DFT results

rutile titanium(IV) oxide in P4_2/mnm, #136, (001) face, 8.8-Å-thick slab | PBEsol | ionization energy 6.4 eV; vs observed: ionisation energy = 7.36 eV (single crystal, (001) face, photoelectron spectroscopy)
Hf2CN in R-3m, neutral C vacancy, 32-atom cell | PBEsol | mean outward shift of the defect site's first shell of neighbours 0.058 Å | largest shift of a host atom 0.064 Å
Ge5SiC2 in P3m1, #156, gallium-for-germanium substitution (next to 3 Ge and 1 Si), site fraction 1/20 | PBEsol (remark: doubtful) | substitution energy -0.2 eV
Ga4AlP5 in Cm, #8, neutral vacancy on the phosphorus sublattice (site 4 of 5), relative to the pure elements, supercell of 30 atoms | PET-OMat-S (machine-learned potential) | defect formation energy 3.2 eV